DFT results

ScAlO3 [#11]
functional: PBEsol
compression modulus: 154 GPa
experimental value: ScAlO3 (Pnma): bulk modulus = 218 GPa (isothermal equation of state from diffraction to 5.2 GPa)